With HSE06, we obtain for the (001) surface of ullmannite-type IrSbSe [P213] (6.2 Å film) a calculated smallest direct gap of 0.933 eV. With PET-OMat-S (machine-learned potential), we obtain for orthorhombic WMnAl<sub>2</sub>O<sub>8</sub> [Cmmm] a volume of 10 Å³/atom. With PBEsol, we obtain for tetragonal Sc<sub>2</sub>YN<sub>3</sub> [P4/nmm] a shear modulus (Hill average) of 144.8 GPa, a Young's modulus (Hill average) of 346.6 GPa, an elastic constant C11 of 382.3 GPa, an elastic constant C12 of 92.97 GPa, an elastic constant C13 of 93.53 GPa and an elastic constant C33 of 386.9 GPa. Calculations on orthorhombic Pt<sub>2</sub>Ti<sub>3</sub>Si<sub>3</sub> [Cmcm] with PBEsol+DMFT yield a largest lasting moment of a d shell in the paramagnet of 0.157 μB and a largest instantaneous moment of a d shell of 1.638 μB. With HSE06, we obtain for hexagonal PbCdEu (11-20) [P6<sub>3</sub>mc] (thickness t = 5.0 Å) a magnetic moment of 2.3 μB/atom. With r2SCAN+D3(BJ)-ATM, we obtain for a hafnium dopant on a lanthanum site in orthorhombic lanthanum lutetium oxide (1 out of 8) a net spin moment of the cell of 1 μB and a largest spin moment on one atom of 0.174 μB. With B3LYP, we obtain for CaSiO3 [Cmcm] a shear modulus (Hill average) of 141.4 GPa, a Young's modulus (Hill average) of 343.2 GPa, a Poisson's ratio (Hill average) of 0.214, a longitudinal speed of sound in a polycrystal of 9.804 km/s, a transverse speed of sound in a polycrystal of 5.915 km/s and an elastic Debye temperature of 917.9 K. When CaSiO3 (wollastonite, P-1) is measured, the longitudinal speed of sound is 7.48 km/s, the transverse speed of sound is 4.26 km/s and the Debye temperature is 594 K (from elastic constants). Calculations on a neutral sulfur vacancy defect (site 2 of 5) in monoclinic Sn<sub>2</sub>W<sub>2</sub>S<sub>7</sub>Se [Cm] (36-atom supercell, referenced to the pure elements) with PET-OMAD-S (machine-learned potential) yield a formation energy of 1.3 eV. With r2SCAN, we obtain for V substituting for Cu (site 2 of 2) in Cu3AsSe4 [I-42m] (6.67% V) a lattice constant a of 5.573 Å, a lattice constant c of 11.23 Å, a mean distance from the doped site to its 4 nearest neighbours of 2.299 Å and a change in volume per atom of 1.835 %. Calculations on fergusonite YNbO4 [C2/c] with vdW-DF-C09 yield a calculated widest gap near the Fermi level of 3.601 eV and a calculated gap between filled and empty levels of 3.601 eV. In experiments on it, the band gap is 4.56 eV (monoclinic fergusonite, powder, 300 K, diffuse reflectance). Calculations on triclinic Bi<sub>2</sub>RbBr<sub>7</sub> (110) [P-1] (thickness t = 12.7 Å) with r2SCAN (remark: doubtful: it includes the strain energy of another functional's geometry) yield a surface energy of 0.2 J/m2. With r2SCAN, we obtain for the (010) surface of monoclinic BaV<sub>2</sub>O<sub>6</sub> (barium metavanadate) [P2<sub>1</sub>/c] (thickness t = 10.6 Å) an electron affinity of 4.3 eV. Calculations on tetragonal ZnMoZrHf [P4mm] with MACE-MPA-0 (machine-learned potential) yield an elastic constant C44 of 54.18 GPa, a Poisson's ratio (Hill average) of 0.303, a longitudinal speed of sound in a polycrystal of 4.423 km/s, a transverse speed of sound in a polycrystal of 2.352 km/s and an elastic Debye temperature of 294.8 K. Calculations on monoclinic V<sub>5</sub>TaC<sub>6</sub> [C2/m] with r2SCAN+D3(BJ) yield a formation energy of -0.6 eV/atom. With PBEsol, we obtain for tetragonal ScKTe<sub>4</sub> [P4/nbm] a volume of 31 Å³/atom. With PET-MAD-S 1.6 (machine-learned potential), we obtain for a silver dopant on a copper site (next to 8 Al, 1 Cu and 5 Ir) in tetragonal Al<sub>8</sub>Cu<sub>3</sub>Ni<sub>3</sub>Ir<sub>2</sub> [P4mm] (1 out of 6) a substitution energy of 0.8 eV. With HSE06, we obtain for trigonal LaLi<sub>2</sub>NaP<sub>2</sub> (11-20) [P-3m1] (thickness t = 8.6 Å) an electron affinity of 2.3 eV. With r2SCAN+D3(BJ)-ATM, we obtain for a neutral sulfur interstitial in tetragonal CuBaAsS<sub>4</sub> [I-4] (28-atom supercell, referenced to the pure elements) a formation energy of -0.3 eV. With GW (G0W0 from r2SCAN), we obtain for triclinic ZrS<sub>2</sub>I<sub>2</sub> [P-1] a calculated widest gap near the Fermi level of 2.454 eV and a calculated gap between filled and empty levels of 2.454 eV. Calculations on a neutral barium vacancy defect in tetragonal Ba<sub>2</sub>AlNbO<sub>6</sub> (barium aluminum niobate) [P4/mmm] (periodic cell with 30 atoms) with HSEsol (remark: doubtful: the moment doesn't fit the electron count, so bands are partly filled on this k-mesh) yield a calculated widest gap near the Fermi level of 0.631 eV, a calculated gap between filled and empty levels of 0.000 eV, a net spin moment of the cell of 1 μB and a largest spin moment on one atom of 0.360 μB. Calculations on an indium dopant on a tin site (site 2 of 3) in rhombohedral Sn<sub>3</sub>GeSi<sub>6</sub> [R3m] (1 out of 12) with HSE06 (remark: doubtful) yield a net spin moment of the cell of 0.000 μB and a largest spin moment on one atom of 0.000 μB. Calculations on B2 RuV (110) (thickness t = 6.3 Å) with HSE06 (remark: doubtful: it includes the strain energy of another functional's geometry) yield a surface energy of 2.4 J/m2. With TASK, we obtain for a sheet of V2MoTe6 [C2/m] (2 layers) a calculated band gap of 0.0 eV. Calculations on Ti4Au4AlIn3 [Imm2] with PBEsol yield a volume of 18 Å³/atom. With PBEsol, we obtain for S substituting for As in In3AlP2As2 [Cmm2] (1 in 8) a substitution energy of 0.1 eV. With HSE06, we obtain for Heusler SnPd<sub>2</sub>Hf (110) (thickness t = 9.2 Å) a work function of 4.3 eV. With PBEsol, we obtain for tetragonal Al<sub>3</sub>Ir<sub>2</sub>Mn (110) [P4/mmm] (thickness t = 8.3 Å) a density of states within about 0.2 eV of the Fermi level of 0.451 states/eV per atom, a spin polarisation near the Fermi level of -13.52 % and a largest spin moment on one atom of 2.987 μB. With PBEsol, we obtain for a (11-20) film of ZrAuGa (about 9 Å thick, with Ag for the outermost Au) a density of states within about 0.2 eV of the Fermi level of 0.950 states/eV per atom. With r2SCAN, we obtain for a neutral In-on-Pd antisite in PdNiIn2Bi [P3m1] (30-atom cell) a mean outward shift of the defect site's first shell of neighbours of 0.060 Å and a largest shift of a host atom of 0.217 Å. Calculations on orthorhombic Ti<sub>2</sub>HfN (100) [Cmmm] (thickness t = 11.4 Å) with MACE-MPA-0 (machine-learned potential) yield a surface energy of 1.6 J/m2. With PBEsol, we obtain for trigonal U<sub>2</sub>SbN<sub>2</sub> (11-20) [P-3m1] (thickness t = 3.8 Å) a work function of 3.4 eV. Calculations on orthorhombic Mo<sub>2</sub>WNb<sub>3</sub> (001) [Imma] (thickness t = 20.3 Å) with HSE06 yield a density of states within about 0.2 eV of the Fermi level of 0.633 states/eV per atom.